Within PBEsol, ordered PbHf0.5Ti0.5O3 (space group P4/mmm) is found to have a hole effective mass (harmonic mean over directions) of 0.426 m0 and a median energy of optical transitions of 5.436 eV.
Within HSE06, In2Pd6Sc (space group P-62m) is found to have an electronic DOS in a window of about ±0.2 eV centered on the Fermi energy of 0.318 states/eV per atom.
Within r2SCAN+rVV10, SnSSe (space group Ima2) (remark: doubtful) is found to have a hole effective mass (harmonic mean over directions) of 0.688 m0.
WAs2 (tungsten diarsenide) (space group C2/m) (-1.2% biaxial strain in the (100) plane) was studied in r2SCAN, where its lattice constant a equals 9.107 Å, its unit-cell parameter b equals 3.311 Å, its lattice parameter c equals 7.621 Å, its crystallographic density D_x equals 11.01 g/cm3, its mean NN distance equals 2.541 Å and its minimum first-shell coordination distance d_min of As equals 2.442 Å. Measurements on WAs2 (C2/m) find a = 9.085, b = 3.318, c = 7.69 Å (powder, X-ray diffraction, on the paper's own axes).
Within PBEsol+D3(BJ), SiSe2 (silicon diselenide) (space group P-3m1) (+2.25% biaxial strain in the (0001) plane) is found to have a hole effective mass (harmonic mean over directions) of 0.958 m0.
Pd5VSi (space group P4/mmm) was studied in r2SCAN, where its heat of formation equals -0.50 eV/atom.
PuSe (space group Pm-3m) was studied in PBEsol, where its electronic DOS in a window of about ±0.2 eV centered on the Fermi energy equals 1.934 states/eV per atom, its Fermi-surface average of v_F equals 0.951 10⁵ m/s, its spin polarization P close to the Fermi level equals 92.71 %, its arithmetic mean of the Voigt and Reuss shear moduli equals 44.03 GPa, its Hill-averaged Young's modulus equals 112.1 GPa and its stiffness matrix element C11 equals 142.0 GPa.
Within HSE06, PtNi2Ge4 (space group R-3m) (-2.4% biaxial strain in the (0001) plane) is found to have an electronic DOS in a window of about ±0.2 eV centered on the Fermi energy of 0.257 states/eV per atom, an E_strain of 16.65 meV per atom and an average in-plane normal stress (+ tensile, − compressive) of -7.517 GPa.
Within HSE06, RuCo2NiRhAl5 (space group Amm2) is found to have a spin polarization P close to the Fermi level of 15.84 % and a maximum local spin moment of 1.244 μB.
Within r2SCAN, TiTaSi (space group P-62m) is found to have a computed band-gap energy of 0.00 eV.
MgAg2Sr2O2Se2 (space group I4/mmm) was studied in r2SCAN, where its hole effective mass (harmonic mean over directions) equals 0.513 m0, its arithmetic mean of the Voigt and Reuss shear moduli equals 42.77 GPa, its Hill-averaged Young's modulus equals 107.2 GPa, its stiffness matrix element C11 equals 143.4 GPa and its stiffness matrix element C12 equals 64.65 GPa.
Within PBEsol, Pb4Cd2TeSSe4 (space group C2) (+1.6% biaxial strain in the (100) plane, other dimensions held) (remark: doubtful: the gap is so narrow that the bands may be inverted) is found to have a CBM effective mass of 0.17 m0.
TiRuAl3 (space group P3m1) was studied in SevenNet-l3i5 (machine-learned potential), where its bulk modulus equals 126 GPa.
Within PET-OMat-S (machine-learned potential), GaBiAg2Se4 (space group C2/m) is found to have a heat of formation of -0.25 eV/atom.
C5FeO5 (space group C2/c) (at 8 GPa) was studied in LDA, where its CBM effective mass equals 4.34 m0.
Within r2SCAN, InNi2 (space group Cmcm) (+1.5% uniaxial strain along [100]) is found to have a mean atomic volume of 13.6 A^3/atom. Measurements on unstrained InNi2 (P63/mmc) find a volume of 13.56 Å³/atom (diffraction).
Within HSE12, ordered Hf0.5Zr1.5MoSi2 (space group Amm2) (-2% biaxial strain in the (001) plane) is found to have an E_strain of 16.08 meV per atom and an average in-plane normal stress (+ tensile, − compressive) of -7.881 GPa.
Within r2SCAN+rVV10, SnTe (tin telluride) (space group P21/m) (remark: doubtful) is found to have a mean atomic volume of 31.7 A^3/atom. As measured, SnTe (Fm-3m) has a volume of 31.11 Å³/atom (diffraction).
HgMgCd4Se4Te2 (space group Pmm2) was studied in PBEsol, where its computed band-gap energy equals 0.28 eV.
Within optB88-vdW, Ca2TiGeO6 (space group I4/m) is found to have a mean atomic volume of 11.1 A^3/atom.
Within r2SCAN, B2 WMo (space group Pm-3m) (-1% biaxial strain in the (001) plane) is found to have an electronic DOS in a window of about ±0.2 eV centered on the Fermi energy of 0.469 states/eV per atom, a Fermi-surface average of v_F of 6.623 10⁵ m/s, an E_strain of 5.686 meV per atom and an average in-plane normal stress (+ tensile, − compressive) of -5.888 GPa.
ordered Hf0.5Zr0.5O2 (space group P-4m2) (+2.4% biaxial strain in the (001) plane) was studied in AM05 (remark: doubtful), where its hole effective mass (harmonic mean over directions) equals 1.368 m0.
Al2CuCoAg2Ti2 (space group P-4m2) was studied in PBEsol, where its electronic DOS in a window of about ±0.2 eV centered on the Fermi energy equals 0.587 states/eV per atom, its spin polarization P close to the Fermi level equals -10.10 %, its E_MAE (easy axis > 0) equals 0.001 meV per atom, its MAE per unit volume (positive for easy-axis anisotropy) equals 0.016 MJ/m³, its μ_orb of the most magnetic element equals 0.024 μB and its arithmetic mean of the Voigt and Reuss shear moduli equals 35.88 GPa.
Within r2SCAN, Cu5Co (space group P2/m) is found to have an electronic DOS in a window of about ±0.2 eV centered on the Fermi energy of 0.458 states/eV per atom, a spin polarization P close to the Fermi level of -41.93 % and a maximum local spin moment of 1.834 μB.